Simulation summary

| compound | space group | system | method | remark | result | lab value |
|---|---|---|---|---|---|---|
| Co3PtN | Pm-3m | - | r²SCAN | - | formation energy -0.06 eV/atom | - |
| orthorhombic YAg | Cmcm, orthorhombic | - | GGA-PBEsol | - | density of states within about 0.2 eV of the Fermi level 0.897 states/eV per atom; mean Fermi velocity 2.944 10⁵ m/s; Drude plasma energy (mean over directions) 3.535 eV; resistivity times mean free path, ρλ (mean over directions) 14.52 10⁻¹⁶ Ω m² | - |
| trigonal Sn2S2SeTe | P3m1, trigonal | - | LAK | - | density of states within about 0.2 eV of the Fermi level 0.167 states/eV per atom | - |
| orthorhombic Ba4ZnCd3Sn4 | Imm2, orthorhombic | - | r²SCAN | - | volume 33.8 Å³/atom | - |
| In2Ga2Se3Te | R3m | - | revPBE0 | - | calculated band gap 1.83 eV | - |
| Y2In2BN5 | R-3m | - | HSE | - | density 6.877 g/cm³; mean distance to the nearest neighbour 2.254 Å; lattice constant a 3.279 Å; lattice constant c 37.98 Å; mean distance from the B site to its 6 nearest neighbours 2.099 Å | - |
| cubic RuNiCuGa | F-43m, cubic | - | HISS | - | volume 12.2 Å³/atom | - |
| PbSi3CGe3 | Amm2 | +1.5% biaxial strain in the (010) plane | r²SCAN | - | density of states within about 0.2 eV of the Fermi level 0.242 states/eV per atom; energy relative to the unstrained cell 2.511 meV/atom; mean in-plane stress, positive in tension 1.458 GPa | - |
| cubic MgTiRhAl | F-43m, cubic | - | MS1 | - | formation energy -0.60 eV/atom | - |
| tetragonal LaZnAl2Si | I4mm, tetragonal | - | GGA-PBEsol | - | bulk modulus 87 GPa | - |
| CdHg2ZnTe3S | Cm | - | r²SCAN | - | mean distance from Te to its 4 nearest neighbours 2.769 Å; mean distance from S to its 4 nearest neighbours 2.599 Å | - |
| Ti5Cu | Cmmm | - | optB88-vdW | - | calculated band gap 0.00 eV | - |
| MgScCu2 | Fm-3m | - | r²SCAN | - | density of states within about 0.2 eV of the Fermi level 0.605 states/eV per atom; mean Fermi velocity 5.528 10⁵ m/s; Drude plasma energy (mean over directions) 5.763 eV; resistivity times mean free path, ρλ (mean over directions) 9.229 10⁻¹⁶ Ω m² | - |
| cubic Sr2RuInO6 | Fm-3m, cubic | - | SCAN+rVV10 | not the ground state | formation energy -2.29 eV/atom | - |
| monoclinic Au2CaSiSe2Te2 | C2, monoclinic | - | PET-OMAD-S+D3(BJ) (machine-learned potential) | - | lowest optical phonon at the zone centre (negative if imaginary) 23.49 cm⁻¹ | - |
| cassiterite (tin(IV) oxide) | - | - | HSE12s | - | volume 11.8 Å³/atom | volume = 11.92 Å³/atom (diffraction) |
| BaPt2As | I-42d | -1% uniaxial strain along [110] | PET-OMat-S (machine-learned potential) | - | volume 28.5 Å³/atom | - |
| Ge5SSe2Te2 | R3m | +2% biaxial strain in the (0001) plane | GGA-PBEsol | - | calculated band gap 0.22 eV | - |
| tetragonal SrAcGaO4 | I4mm, tetragonal | - | GGA-PBEsol | - | volume 13.7 Å³/atom | - |
| Nb2CSb MAX phase | - | - | MACE-MPA-0 (machine-learned potential) | without LO-TO splitting | highest zone-center phonon 500 cm-1 | - |
| tetragonal PdNiGa | P4/nmm, tetragonal | - | r²SCAN | - | density 9.727 g/cm³; mean distance to the nearest neighbour 2.436 Å; lattice constant a 3.536 Å; lattice constant c 6.412 Å; mean distance from the Ga site to its 9 nearest neighbours 2.494 Å | - |
| tetragonal MnRh2Al3 | P4/mmm, tetragonal | - | r²SCAN | doubtful | elastic constant C44 127.5 GPa; Poisson's ratio (Hill average) 0.235; longitudinal speed of sound in a polycrystal 6.395 km/s; transverse speed of sound in a polycrystal 3.765 km/s; elastic Debye temperature 523.6 K | - |
| tetragonal RuNi3Si2 | P4mm, tetragonal | - | MACE-MPA-0 (machine-learned potential) | - | lowest optical phonon at the zone centre (negative if imaginary) 124.0 cm⁻¹ | - |
| AlBN2 | Pmc21 | at 6 GPa | HSE | - | calculated band gap 5.57 eV | - |